Computed values

[r²SCAN+U] clinopyroxene NaGe2VO6(110) surface: adsorption energy of H2O at a cation site = -1.11 eV, adsorption energy of NH3 at a cation site = -1.17 eV, cation-site adsorption energy of H2O relative to that of NH3 = 0.05 eV
[rev-vdW-DF2] CdI2-type hafnium disulphide, no spin: density = 6.08 g/cm^3 [expt.: HfS2 (P-3m1): density = 6.03 g/cm³]
[DFT-r2SCAN] AuGaTe [P2_1/c, no. 14]: mean atomic volume = 25.9 Å3/atom
[DFT-r2SCAN] YPdAg [Cmcm], no spin: ΔEf = -0.62 eV per atom
[r²SCAN+rVV10] NbRhGe [Pnma]: magnetic moment per atom = 0.00 μ_B/atom
[DFT-r2SCAN] Lu8Y7VO24(010) surface [P-3m1, no. 164]: ionization potential = 2.72 eV
[DFT-r2SCAN] TiTaN [Pmn2_1, no. 31]: bulk modulus B = 248 GPa
[r²SCANh] SrMg8Hg3S12 [P1, no. 1]: calculated Eg = 2.92 eV
[DFT-r2SCAN] CdGa4As4S(11-26) surface [R3m, no. 160] (remark: may be polar): surface formation energy = 0.89 J/m^2
[DFT-r2SCAN] ordered Mg0.5Cd0.5Br2(511) surface [C2/m, no. 12]: surface formation energy = 0.14 J/m^2
[DFT-r2SCAN] Zr2Ni3Ga5(041) surface [Cmc2_1, no. 36], no spin: surface formation energy = 1.69 J/m^2
[DFT-HSE06] calcium metaborate [Pbcn, no. 60]: mean atomic volume = 11.2 Å3/atom [expt.: volume = 10.98 Å³/atom (diffraction)]